DFT results

At the HISS level, Pd at the Sn position in strontium orthostannate in Cmce (substitution level 1/4) shows a calculated largest E_g near the Fermi energy of 4.588 eV and a calculated E_gap (HOMO-LUMO) of 4.588 eV. When undoped Sr2SnO4 (Cmce) is measured, the optical gap is 4.6 eV (roughly, at an unstated temperature, by optical absorption). According to r²SCAN+SOC, the RbNa₂AuO₂(001) surface in Pnnm (slab thickness = 10.1 Å) (remark: doubtful: it includes the strain energy of another functional's geometry) has a surface formation energy of 0.65 J/m^2. At the r²SCAN level, Pb at the Ag position in Ca₂IrAgC in P4/mmm (substitution level 1/6) shows a DOS within ~0.4 eV of E_F of 0.342 states/eV per atom. At the HSE06 level, MgIr₂ in P6₃/mmc (remark: doubtful: it includes the strain energy of another functional's geometry) shows a ΔH_f of -0.31 eV atom⁻¹. According to rev-vdW-DF2, a neutral Ga-on-Fe antisite (next to 4 Fe and 4 Ni) in Fe₂NiGa inverse Heusler alloy (32-atom supercell, referenced to the pure elements) (remark: doubtful: it includes the strain energy of another functional's geometry) has a defect formation enthalpy ΔH_f of -0.28 eV. At the r²SCAN+D3(BJ)-ATM level, Hf at the La position in lanthanum lutetium oxide in Pnma (substitution level 1/8) shows a total magnetic moment per cell of 1 Bohr magnetons and a maximum local spin moment of 0.174 Bohr magnetons. According to r²SCAN+rVV10+SOC, a neutral vacant Ge site in Y₂Ge₂Bi in P4/mbm (calculated in a cell of 30 atoms) has a DOS within ~0.4 eV of E_F of 0.467 states/eV per atom. According to HSE06, a slab model of the (010) surface of ScPdAu₄ (thickness ≈ 9 Å, indices referred to the ordered cell) has a vacuum work function of 4.80 eV.